First-principles data

With MACE-MPA-0+D3(BJ) (machine-learned potential), we obtain for tetragonal CsAgBr2 in P4/nmm a volume of 35.8 Å³ per atom. Experiment gives CsAgBr2 (Cmcm) a volume of 33.86 Å³/atom (diffraction).
Calculations on tetragonal ordered K0.5Na0.5ZnP in P4mm with GGA-PBEsol yield an elastic constant C33 of 32.38 GPa, an elastic constant C44 of 17.05 GPa, a Poisson's ratio (Hill average) of 0.232, a longitudinal speed of sound in a polycrystal of 4.224 km/s, a transverse speed of sound in a polycrystal of 2.495 km/s and an elastic Debye temperature of 300.2 K.
With PET-OMat-S (machine-learned potential), we obtain for monoclinic Ti4NbWAl6 in C2/m (remark: without LO-TO splitting) a top optical phonon of 329 cm⁻¹.
Calculations on tetragonal CsLiSe in P4/nmm with GGA-PBEsol yield an energy of formation of -1.21 eV per atom.